| Formula | Space group | observed | Functional | Result |
|---|---|---|---|---|
| tongbaite (chrome carbide) | - | - | vdW-DF3-opt2 | spin contribution to the Cr magnetic moment 0.00 μ_B; spin contribution to the C magnetic moment 0.00 μ_B |
| rhodium(III) oxide | R-3c | Rh2O3 (phase not stated): formation enthalpy -91.5 kcal/mol (298 K) | MACE-MPA-0 (a learned potential that was trained on PBE), at its own relaxed structure and not DFT's | heat of formation -0.60 eV/atom |
| erbium orthovanadate | I4_1/amd | C11 256.6 GPa (Brillouin scattering), C12 53 GPa (Brillouin scattering), C13 79 GPa (Brillouin scattering) | SCAN | polycrystalline shear modulus G 56.5 GPa; E_iso 151 GPa; isotropic Poisson's ratio 0.337; C11 276 GPa; C12 59.5 GPa; C13 99.7 GPa |
| K2Mn(SO4)2·2H2O | P-1 | - | optB88-vdW | spin contribution to the Mn magnetic moment 4.17 μ_B |